Simulation summary

O5SSbScZn2 (P1, #1) by MACE-MPA-0 (machine-learned potential) => incompressibility 139 GPa
MnPd3 (R-3m, #166) by BEEF-vdW => magnetic moment per atom 1.2 Bohr magnetons per atom
Si3Ti2V (Amm2, #38), at 8 GPa by r2SCAN+D3(BJ)-ATM => density of states within about 0.2 eV of the Fermi energy 0.520 states/eV per atom
Ag2I4Te (I4/m, #87), +0.8% biaxial strain in the (100) plane by DFT (PBEsol) (remark: without LO-TO splitting) => highest optical phonon frequency at Γ 144 1/cm
BBe2F2FrO3 (R32, #155) by r2SCAN+D3(BJ) => εs 5
ordered Mg0.2Cd0.8S0.2Se0.8 (Imm2, #44) by HSE06 hybrid DFT => calculated bandgap energy 1.9 eV
AlAs3Ga7N5 (P3m1, #156) by DFT-LDA => calculated bandgap energy 0.0 eV
KNi2Se2 (I4/mmm, #139), at 4 GPa by DFT (PBEsol) => phonon-limited in-plane resistivity ρab at room temperature 65.80 μΩ cm, phonon-limited resistivity along the c axis at room temperature 152.8 μΩ cm, electron-phonon coupling strength λ 0.770, electron MFP at room temperature 1.844 nm [observed: KNi2Se2 (I4/mmm) at ambient pressure: resistivity 350 μΩ cm (polycrystal, 295 K)]
Nb2Ru (I4/mcm), on the lattice of Nb2Fe by r2SCAN meta-GGA => wavenumber of the lowest-lying optical phonon at the Brillouin zone centre (negative if imaginary) 72.68 1/cm
antifluorite Li2Te (Fm-3m), -1% biaxial strain in the (001) plane by r2SCAN+D3(BJ) (remark: without LO-TO splitting) => highest optical phonon frequency at Γ 323 1/cm
AlBi2CrO6 (R3, #146) by HSE06 hybrid DFT => calculated bandgap energy 3.6 eV
Bi3O4S4Sb (Amm2, #38) by HSE06 hybrid DFT => conduction-band effective mass 0.35 m_e
CdZn3O4 (P-4m2) by HSE06 hybrid DFT => calculated minimum direct band gap 1.823 eV [observed: CdZn3O4 (alloy, P63mc): band gap 2.46 eV (film, near-band-edge luminescence)]
ordered MgAl0.5Ga1.5O4 (R-3m, #166) by HISS => calculated bandgap energy 6.4 eV
SrCu2O2 (I41/amd), +0.5% biaxial strain in the (001) plane by DFT (PBEsol) => calculated minimum direct band gap 1.793 eV [observed: unstrained SrCu2O2 (tetragonal, I41/amd): band gap 3.3 eV (direct)]
CuHfNb (P4/nmm, #129), on the lattice of HfMoCu by DFT (PBEsol) => mean NN distance 2.659 Å, mean distance d_avg of the 14 nearest atoms from the Nb site 2.981 Å